DFT results

We ran rSCAN on a 2D form of ordered ReMoS2.5Se1.5 (remark: doubtful) and found that its ionization potential (IP) is 4.63 eV.
When orthorhombic Ti3NbSi2Ge2 [#47] is calculated with GGA-PBEsol, the density of states within about 0.2 eV of the Fermi energy is 0.609 states/eV per atom.
We ran MACE-MPA-0 (machine-learned potential) on rhombohedral AgSbTi2O6 [#146] ((0001) biaxial strain, ε∥ = -2.25%, ε⊥ = 0) and found that its elastic strain energy is 9.763 meV/atom and its mean in-plane stress (negative in compression) is -5.157 GPa.
When TaSiC2 [P63mc] (+1.2% biaxial strain in the (0001) plane) is calculated with GGA-PBEsol, the out-of-plane strain ε⊥ for the (0001) orientation is -0.885 %.
We ran GGA-PBEsol on γ-Si3N4 [#227] (remark: doubtful: it includes the strain energy of another functional's geometry) and found that its relative energy E_rel (reference: P63/m structure) is 82.64 meV/atom.
We ran PET-OMat-S (machine-learned potential) on orthorhombic Cd3Mg4O7 [#44] (uniaxially strained by -0.5% along [010]) and found that its cell volume per atom is 14.1 Å³/atom.
When hexagonal CuFe [#187] (-2% (10-10) biaxial strain) is calculated with EAM (force field), the cell volume per atom is 11.7 Å³/atom.
When tetragonal RuPt2Ni [#123] (uniaxially strained by -2.4% along [110]) is calculated with GGA-PBE (remark: without LO-TO splitting), the top zone-centre optical mode is 214 cm^-1.
When WRu3O8 [Pmmm] (+0.5% biaxial strain in the (001) plane) is calculated with r²SCAN, the maximum first-shell bond length around ruthenium is 2.032 Å and the out-of-plane strain ε⊥ for the (001) orientation is -0.256 %.
We ran HSE06@PBE on trigonal LiNbO3 (uniaxially strained by -1% along [11-20]) and found that its calculated energy gap is 5.42 eV. In the lab, unstrained LiNbO3 (R3c) shows an optical gap of 3.7 eV (single crystal).
We ran MACE-MPA-0 (machine-learned potential) on tetragonal TiCoAl2 [#123] and found that its cell volume per atom is 14.0 Å³/atom.
When trigonal Te [#152] is calculated with PET-OMat-S (machine-learned potential), the cell volume per atom is 35.2 Å³/atom. Measurements on it find a volume of 33.94 Å³/atom (diffraction).
When a 2D form of TaS2 is calculated with GGA-PBEsol, the E_vac − EF is 5.95 eV.
We ran LDA on hexagonal ZnTe [#186] (uniaxially strained by +0.5% along [0001]) and found that its cell volume per atom is 28.0 Å³/atom. Measurements on unstrained ZnTe (F-43m) find a volume of 28.22 Å³/atom (diffraction).
We ran PBE+D3(BJ) on tetragonal Pb9TiO11 [#75] (-0.75% (001) biaxial strain) and found that its out-of-plane strain ε⊥ for the (001) orientation is 2.020 %.
When TaSbO5 [I4mm] is calculated with r2SCAN+rVV10 (remark: doubtful), the average electron effective mass is 1.00 mₑ.
We ran LDA on monoclinic WTi3O8 [#12] (remark: doubtful) and found that its formation energy per atom is -3.23 eV per atom.
We ran GGA-PBEsol on orthorhombic PtSi [Pnma] (+1% uniaxial strain along [010]) and found that its maximum first-shell bond length around platinum is 2.902 Å and its mean ε_trans is -0.338 %.
When rhombohedral LaLuAl2O6 [#155] (ε = +2% along [0001], all other strain components zero) is calculated with GGA-PBEsol, the average nearest-neighbour interatomic distance is 1.986 Å, the shortest Lu–neighbor distance in the first coordination shell is 2.223 Å and the maximum first-shell bond length around lutetium is 2.223 Å.
We ran GGA-PBEsol on β-NiMn and found that its cell volume per atom is 11.8 Å³/atom. In the lab, it shows a volume of 13.23 Å³/atom (diffraction).
We ran GGA-PBEsol on ScAuSi [P-6m2] (-0.5% biaxial strain in the (0001) plane) and found that its calculated energy gap is 0.00 eV.
When orthorhombic MnZn2Te3 [#44] is calculated with GGA-PBE (remark: not the ground state; doubtful), the average electron effective mass is 1.04 mₑ.
When rhombohedral ZrNbBSi [#160] (at the lattice parameters of ZrNbCSi) is calculated with GGA-PBEsol, the density of states within about 0.2 eV of the Fermi energy is 0.366 states/eV per atom and the average band velocity magnitude at EF is 4.351 10⁵ m/s.
When L11 NiCu [R-3m] is calculated with LDA, the average band velocity magnitude at EF is 3.567 10⁵ m/s and the maximum atom-resolved spin moment is 0.000 μB.
When trigonal ordered Ge0.5Si2Sn0.5C2 [#156] (under 2 GPa pressure) is calculated with GGA-PBE, the calculated energy gap is 0.00 eV.
We ran HSE06@PBE on monoclinic ordered Cd0.5Zn0.5WO4 [#3] (+1.5% (010) biaxial strain) and found that its calculated energy gap is 4.73 eV.
When cubic GaTe [#216] is calculated with rev-vdW-DF2, the D_calc is 4.611 g/cm^3, the average nearest-neighbour interatomic distance is 2.847 Å, the a is 6.575 Å and the shortest interatomic distance involving Ga is 2.847 Å. When GaTe (monoclinic, C2/m) is measured, the density is 5.44 g/cm³.
When Sc2BiAlO6 [P-6m2] is calculated with HSE, the calculated energy gap is 2.93 eV.
When orthorhombic ZnSiN2 [#33] (uniaxially strained by -3% along [010]) is calculated with CHGNet 0.3.0 (machine-learned potential), the cell volume per atom is 10.4 Å³/atom.
We ran HSE06@PBE on monoclinic Al6PAs3Sb2 [#8] (under 4 GPa pressure) and found that its calculated Eg^dir is 1.632 eV.
When Mn2AlB2 MAB phase (uniaxially strained by -0.5% along [100]) is calculated with GGA-PBE, the calculated energy gap is 0.00 eV. In experiments on unstrained Mn2AlB2 (Cmmm), the band gap is 0 eV (metallic, no gap).
When tetragonal NaTiO3 [#99] is calculated with r²SCAN, the density of states within about 0.2 eV of the Fermi energy is 0.580 states/eV per atom.